Simulation summary

With HSE06 (with r2SCAN's spin-orbit coupling added), we obtain for AgYBaTe<sub>3</sub> (Cmcm, orthorhombic) (gap: HSE06, wavelength: 589, thickness: 500) a calculated energy gap including spin-orbit interaction of 1.13 eV and a calculated direct–fundamental bandgap difference ΔE<sub>g</sub> with spin-orbit coupling (SOC) of 0.36 eV.
Calculations on CuAlTeSe (Pmm2) (temperature: 300, carriers: holes, doping: 19) with r2SCAN's bands with HSE06's correction to the gap (with spin-orbit coupling) yield a calculated energy gap including spin-orbit interaction of 1.29 eV.
Calculations on BiSmO<sub>2</sub>S (P3m1, trigonal) (temperature: 300, carriers: holes, doping: 19) with derived from HSE06 and from r2SCAN's bands with HSE06's correction to the gap (with spin-orbit coupling) (remark: 4f levels left out) yield a calculated energy gap including spin-orbit interaction of 2.68 eV.
With HSE06 (with r2SCAN's spin-orbit coupling added), we obtain for YSr<sub>3</sub>SbTe<sub>3</sub> (P4/mmm, tetragonal) (gap: HSE06, wavelength: 589, thickness: 500) a calculated energy gap including spin-orbit interaction of 0.49 eV and a calculated direct–fundamental bandgap difference ΔE<sub>g</sub> with spin-orbit coupling (SOC) of 0.00 eV.
With derived from HSE06 and from r2SCAN's bands with HSE06's correction to the gap (with spin-orbit coupling), we obtain for HoKS<sub>2</sub> (R-3m, rhombohedral) (temperature: 300, carriers: holes, doping: 19) (remark: 4f levels left out) a calculated energy gap including spin-orbit interaction of 3.09 eV.
With r2SCAN's bands with HSE06's correction to the gap (with spin-orbit coupling), we obtain for RbBrCl (I4/mmm, tetragonal) a calculated energy gap including spin-orbit interaction of 3.21 eV.
Calculations on Bi<sub>2</sub>Mg<sub>2</sub>Ba (P-3m1, trigonal) (temperature: 300, bands: hse06, carriers: electrons, doping: 19) with derived from HSE06 and from r2SCAN's bands fitted to HSE06's (with spin-orbit coupling) yield a calculated energy gap including spin-orbit interaction of 0.44 eV.
In the lab, MoSeS (P3m1) shows a band gap of 1.96 eV (film, 1 layer, 13 K, scanning tunnelling spectroscopy). With derived from HSE06+D3 and from r2SCAN's bands fitted to HSE06's (with spin-orbit coupling), we obtain for MoSeS (P6<sub>3</sub>mc, hexagonal) (temperature: 300, bands: hse06, carriers: holes, doping: 19) a calculated energy gap including spin-orbit interaction of 1.09 eV.
With r2SCAN's bands with HSE06's correction to the gap (with spin-orbit coupling), we obtain for HoTlS<sub>2</sub> (R-3m, rhombohedral) (temperature: 300, carriers: holes, doping: 19) (remark: 4f levels left out) a calculated energy gap including spin-orbit interaction of 1.77 eV.
Calculations on Zn<sub>6</sub>Ge<sub>3</sub>Se<sub>5</sub>S<sub>7</sub> (Cm, monoclinic) (gap: HSE06, wavelength: 589, thickness: 500) with HSE06 (with r2SCAN's spin-orbit coupling added) yield a calculated energy gap including spin-orbit interaction of 3.06 eV and a calculated direct–fundamental bandgap difference ΔE<sub>g</sub> with spin-orbit coupling (SOC) of 0.00 eV.
With r2SCAN's bands with HSE06's correction to the gap (with spin-orbit coupling), we obtain for spinel Al<sub>2</sub>CdO<sub>4</sub> (temperature: 300, carriers: holes, doping: 19) a calculated energy gap including spin-orbit interaction of 4.50 eV.